Simulation summary

Within r²SCAN, VPd2Cu (space group I4/mmm, tetragonal) is found to have a density of states within about 0.4 eV of the Fermi level of 0.671 states/eV per atom and a largest spin moment on one atom of 1.872 μB. Within GGA-PBEsol, NaAg2ScCl6 (space group R-3, rhombohedral) (-1% strain applied along the [1-100] axis) is found to have a static dielectric constant of 9.9. Within PBEsol+D3, Cd4MgS4Se (space group R3m, rhombohedral) ((11-20) plane strained biaxially by +2.4%, remaining dimensions unchanged) is found to have an energy relative to the unstrained cell of 12.62 meV/atom and a mean in-plane stress, positive in tension of 3.309 GPa. Within PET-OMAD-S (machine-learned potential), α-AgGaO2 (ε = +2% along [11-20], all other strain components zero) is found to have an energy relative to the unstrained cell of 3.256 meV/atom and a uniaxial stress, positive in tension of 4.284 GPa. ZnGa2Te4 (space group R-3m, rhombohedral) was studied in r2SCAN+D3(BJ), where its formation energy equals -0.34 eV/atom. Mg2Cd3Te5 (space group I-4m2) (+2.4% uniaxial strain along [100]) was studied in r²SCAN, where its lowest optical phonon at the zone centre (negative if imaginary) equals 30.83 cm⁻¹, its mean electronic relative permittivity equals 6.337 and its long-wavelength refractive index (mean over directions) equals 2.517. Within Stillinger-Weber (force field), Hg4Zn2S3Se3 (space group P3m1, trigonal) (-0.75% (0001) biaxial strain) is found to have an energy relative to the unstrained cell of 1.005 meV/atom and a mean in-plane stress, positive in tension of -0.864 GPa. Zr4PdPt (space group P4/mmm, tetragonal) was studied in EAM (force field), where its bulk modulus equals 126 GPa. Experimentally, K2ThCu2S4 (C2/m) has a band gap of 2.17 eV (optical measurement). K2ThCu2S4 (space group C2/m, monoclinic) was studied in GGA-PBEsol, where its calculated smallest direct gap equals 0.959 eV. HfPt3S3Se5 (space group Pm, monoclinic) was studied in r2SCAN+D3(BJ), where its hole mass (harmonic mean over directions) equals 0.722 m_e. CsNaSn2O3 (space group C2, monoclinic) was studied in r²SCAN, where its volume equals 24.5 Å³/atom. Within r²SCAN, Au2In2Sb (space group P-3m1) (remark: without LO-TO splitting) is found to have a highest zone-center phonon of 136 cm-1. Within GGA-PBEsol, In4BiSb3 (space group I4mm, tetragonal) is found to have a volume of 28.0 Å³/atom. MgV2S6 (space group C2/m, monoclinic) (-3% (001) biaxial strain) was studied in TASK, where its calculated smallest direct gap equals 1.248 eV. Within PET-OMAD-S+D3(BJ) (machine-learned potential), MgHg2Zn5Te8 (space group P3m1) is found to have a lowest optical phonon at the zone centre (negative if imaginary) of 14.33 cm⁻¹. Within HSE, Ba2AlSbO6 (space group Fm-3m, cubic) is found to have a lowest optical phonon at the zone centre (negative if imaginary) of 140.2 cm⁻¹. Within N12, Be2Hg2Se3Te (space group R3m, rhombohedral) is found to have a shear modulus (Hill average) of 17.09 GPa, a Young's modulus (Hill average) of 46.08 GPa, an elastic constant C11 of 66.61 GPa, an elastic constant C12 of 34.25 GPa, an elastic constant C13 of 37.46 GPa and an elastic constant C33 of 120.0 GPa. ZrPd6In (space group P4/mmm, tetragonal) was studied in GGA-PBEsol, where its elastic constant C33 equals 243.3 GPa, its elastic constant C44 equals 96.70 GPa, its Poisson's ratio (Hill average) equals 0.323, its longitudinal speed of sound in a polycrystal equals 4.991 km/s, its transverse speed of sound in a polycrystal equals 2.552 km/s and its elastic Debye temperature equals 340.3 K. TlIO3 (space group R3m, rhombohedral) was studied in HSE (remark: doubtful: two programs disagree under PBEsol), where its calculated smallest direct gap equals 4.103 eV. Measurements on unstrained KSbS2 (C2/c) find a band gap of 1.67 eV (polycrystal, 300 K, database entry flagged as not calculated). KSbS2 (space group C2/c, monoclinic) (-0.75% strain applied along the [010] axis) was studied in r²SCAN, where its calculated band gap equals 1.82 eV. PdF4 (space group Fdd2, orthorhombic) (+0.8% (001) biaxial strain) was studied in r2SCAN+D3(BJ)-ATM, where its lowest optical phonon at the zone centre (negative if imaginary) equals 68.88 cm⁻¹, its mean electronic relative permittivity equals 4.126 and its long-wavelength refractive index (mean over directions) equals 2.031. Within GGA-PBEsol, YCuSn (space group P4/nmm, tetragonal) is found to have a formation energy of -0.63 eV/atom. MgCdZn5Te7 (space group R3m, rhombohedral) was studied in DD-PBE0, where its calculated smallest direct gap equals 1.749 eV. Within r²SCAN, Na3YP2O8 (space group C2/m, monoclinic) (remark: doubtful) is found to have a hole mass (harmonic mean over directions) of 3.542 m_e.